When NaCuZrTe3(001) (space group Pnma) (16.3 Å film) is calculated with r²SCAN, the ionization energy is 4.79 eV.
When a gallium-for-aluminum substitution (GaAl) in Ti3Cu4Al2 (space group P-3m1) (1 in 8) is calculated with PBEsol, the density of states within about 0.4 eV of the Fermi level is 0.609 states/eV per atom, the spin polarisation near the Fermi level is 12.77 %, the net spin moment of the cell is 5.015 μB and the largest spin moment on one atom is 0.528 μB.
We ran r²SCAN on ordered In0.5Ga1.5NAs (space group Cmm2) and found that its lattice constant a is 7.258 Å, its lattice constant b is 7.443 Å and its lattice constant c is 5.204 Å.
When TiCoNiAl5 (space group I4mm) is calculated with r²SCAN, the density is 4.600 g/cm³, the mean distance to the nearest neighbour is 2.483 Å, the mean distance from Ni to its 12 nearest neighbours is 2.564 Å and the mean distance from Co to its 12 nearest neighbours is 2.564 Å.
We ran r²SCAN on RbSb(100) (space group P212121) (10.8 Å film) and found that its electron affinity is 2.92 eV.
When ordered GeSb2S0.5Te3.5 (space group Pm) is calculated with r²SCAN+rVV10 (remark: doubtful), the electron effective mass is 0.23 electron masses.
We ran PBEsol on Sc2ZrPd (space group P4/mmm) and found that its volume is 20.0 Å³ per atom.
We ran PET-OMAD-S (machine-learned potential) on ZnAs2(001) (space group P43212) (9.7 Å film) and found that its surface energy is 0.41 J/m².
We ran LDA on a gallium-for-arsenic substitution (GaAs) (site 1 of 3) in CuGe3As4 (space group Pmn21) (1 in 16) (remark: doubtful: it includes the strain energy of another functional's geometry) and found that its substitution energy is -0.39 eV.
When Pt2Ni3 (space group I4/mmm) is calculated with HSEsol, the density of states within about 0.2 eV of the Fermi level is 0.394 states/eV per atom, the spin polarisation near the Fermi level is -32.52 % and the largest spin moment on one atom is 1.158 μB.
We ran PBEsol+DMFT on a neutral lanthanum monovacancy (v_La) in La2VRh3As4 (space group P-4m2) (30-atom cell) and found that its largest lasting moment of a d shell in the paramagnet is 1.645 μB and its largest instantaneous moment of a d shell is 2.457 μB.
When wolframite-type NiWO4 is calculated with HLE17 (remark: not the ground state), the calculated widest gap near the Fermi level is 1.523 eV and the calculated gap between filled and empty levels is 1.523 eV. In experiments on it, the band gap is 3.0 eV (monoclinic wolframite, powder, 300 K, optical absorption).
When a two-dimensional structure of ScSb5Se3Te6 (space group Cm) (1 layer) is calculated with rVV10, the cleavage energy is 0.41 J/m².
When a neutral Bi-on-Ca antisite (site 1 of 2) in Ca2SnBiO6 (space group R3) (30-atom cell) is calculated with HSE06, the density of states within about 0.4 eV of the Fermi level is 0.033 states/eV per atom.
When Pd2Au3CuSn6 (space group P-3m1) is calculated with HSE06, the calculated band gap is 0.00 eV.
When an aluminum-for-tin substitution (AlSn) in SnTe2 (space group P63mc) (1 in 8) is calculated with LDA, the density of states within about 0.4 eV of the Fermi level is 0.549 states/eV per atom.